First-principles data

Q: What does DFT-PBE give for Rb2SnI6 (Fm-3m)?
A: The V/N is 46.5 Å³ per atom.
Experimentally, it has a volume of 43.36 Å³/atom (diffraction).

Task: estimate the DFT-PBE result for NiPdPt2Co2 (C2/m) (at 6 GPa).
Answer: V/N 13.0 Å³ per atom

Task: estimate the DFT (LDA) result for Mg3ZnO4 (Pm-3m) (at 5 GPa).
Answer: V/N 8.9 Å³ per atom

Task: estimate the DFT-PBEsol result for Cs2FBr (Fm-3m).
Answer: V/N 32.2 Å³ per atom

Task: estimate the DFT-PBE result for Pt3ZrSi3Ge (Pm) (at 4 GPa).
Answer: V/N 15.9 Å³ per atom

Task: estimate the PBE+D3(BJ) result for B1 potassium hydride.
Answer: V/N 21.6 Å³ per atom
As measured, KH (Fm-3m) has a volume of 23.15 Å³/atom (diffraction).

Q: What does rev-vdW-DF2 give for B6N5As (R32)?
A: The V/N is 10.3 Å³ per atom.

Q: What does PET-MAD-S 1.6 (machine-learned potential) give for Al2Zr5C3 (R-3m) (+1.6% biaxial strain in the (11-20) plane)?
A: The V/N is 17.0 Å³ per atom.

Q: What does DFT-PBE give for ZrCuCaO4 (I4mm)?
A: The V/N is 12.0 Å³ per atom.

Task: estimate the PBE+D3(BJ) result for tetragonal SiS2 (I-42d).
Answer: V/N 21.2 Å³ per atom
In the lab, SiS2 (I-42d) shows a volume of 21.34 Å³/atom (diffraction).

Task: estimate the DFT-PBEsol result for ordered Zr0.5Ti0.5H2 (C2/m) (-2% biaxial strain in the (001) plane).
Answer: V/N 7.9 Å³ per atom

Task: estimate the DFT-PBEsol result for Sr2TiNbO6 (P4/mmm).
Answer: V/N 12.4 Å³ per atom

Task: estimate the EAM (force field) result for MoTi (Cmmm) (+1% uniaxial strain along [010]) (remark: doubtful: it relaxed to a cell whose proportions differ from the given one's by over 8%).
Answer: V/N 16.6 Å³ per atom

Q: What does CHGNet 0.3.0 (machine-learned potential) give for theta-tantalum mononitride (+1% biaxial strain in the (0001) plane)?
A: The V/N is 11.0 Å³ per atom.
Measurements on unstrained TaN (P-6m2) find a volume of 10.78 Å³/atom (diffraction).

Q: What does DFT-PBE give for FeSi-type OsSi (P213)?
A: The V/N is 13.8 Å³ per atom.
In the lab, it shows a volume of 13.22 Å³/atom (diffraction).

Q: What does DFT (LDA) give for K2BiAsSnS6 (P3) (+2% biaxial strain in the (0001) plane)?
A: The V/N is 25.9 Å³ per atom.

Task: estimate the DFT-PBE result for AlCNi3 (Pm-3m).
Answer: V/N 10.7 Å³ per atom

Task: estimate the DFT-PBEsol result for PdPt3Se3Te (Pm).
Answer: V/N 22.5 Å³ per atom

Task: estimate the DFT-PBEsol result for ZnHg2BeTe4 (Pmm2).
Answer: V/N 29.5 Å³ per atom

Q: What does DFT-PBEsol give for CoNiB (Fmmm) (at 8 GPa)?
A: The V/N is 8.2 Å³ per atom.

Task: estimate the DFT-PBEsol result for PZO (PbZrO3) (Amm2).
Answer: V/N 14.5 Å³ per atom
In experiments on PbZrO3 (Amm2), the volume is 14.36 Å³/atom (diffraction).

Task: estimate the DFT-PBEsol result for Ti2ZrPb3O9 (Cm) (+0.5% biaxial strain in the (001) plane).
Answer: V/N 13.2 Å³ per atom

Q: What does SevenNet-0 (machine-learned potential) give for iron(III) chloride (FeCl3) (Pm-3m) (at 2 GPa)?
A: The V/N is 23.2 Å³ per atom.
In experiments on FeCl3 (R-3) at ambient pressure, the volume is 23.12 Å³/atom (diffraction).

Task: estimate the optB88-vdW result for Sr2NbSnO6 (I4/m).
Answer: V/N 14.2 Å³ per atom

Task: estimate the DFT-PBEsol result for ordered AlSb0.75P0.25 (P-43m) (P-42m order).
Answer: V/N 26.8 Å³ per atom

Q: What does DFT-PBEsol give for La2FeVS6 (Fm-3m)?
A: The V/N is 18.7 Å³ per atom.

Q: What does MACE-MPA-0 (machine-learned potential) give for ordered Cd0.5Zn0.5SnO3 (R3) (+2.25% uniaxial strain along [0001])?
A: The V/N is 12.8 Å³ per atom.

Q: What does DFT (LDA) give for Ta3ZrSi4 (Pmm2)?
A: The V/N is 15.9 Å³ per atom.

Task: estimate the DFT-PBE result for Na6STeCl2 (C2).
Answer: V/N 29.0 Å³ per atom

Task: estimate the PET-OMAD-S (machine-learned potential) result for ordered Mg0.25Cd0.25Zn0.5O (P3m1).
Answer: V/N 12.8 Å³ per atom

Q: What does DFT (r2SCAN) give for WTaN2 (P-3m1)?
A: The V/N is 10.4 Å³ per atom.

Task: estimate the DFT-PBE result for GaVC2 (R3m).
Answer: V/N 12.4 Å³ per atom